Simulation summary

Compound	Symmetry	Case	Theory	Remark	Result	lab value
FePtF6	P-31c	-	HSE06 hybrid DFT	-	maximum spin magnetic moment on a single atom 4.226 μ_B	-
CdZnCr3O8	P6_3mc	-	r2SCAN meta-GGA	-	maximum spin magnetic moment on a single atom 2.260 μ_B	-
CoAl2SeO8	Cmmm	-	r2SCAN meta-GGA	-	maximum spin magnetic moment on a single atom 0.714 μ_B	-
BaOsF6	R-3m	at 5 GPa	r2SCAN meta-GGA	doubtful: the result may have an error that comes from the set-up or the analysis	maximum spin magnetic moment on a single atom 1.198 μ_B	-
CrSBr	C2/m	-	TPSSh	-	maximum spin magnetic moment on a single atom 3.054 μ_B	CrSBr (Pmmn): ordered moment = 3.09 μB (for Cr, at 1.8 K, by neutron diffraction, on a powder)
PuF3	P6_3/mmc	-	HSE06 hybrid DFT	-	maximum spin magnetic moment on a single atom 4.979 μ_B	-
CoPtBr6	C2/m	FM state	PBEsol+SOC	-	maximum spin magnetic moment on a single atom 2.371 μ_B; magnitude of the largest atomic orbital magnetic moment 0.246 μ_B	-
Fe6SiC2F6	P-31m	-	HSE06 hybrid DFT	-	maximum spin magnetic moment on a single atom 3.366 μ_B	-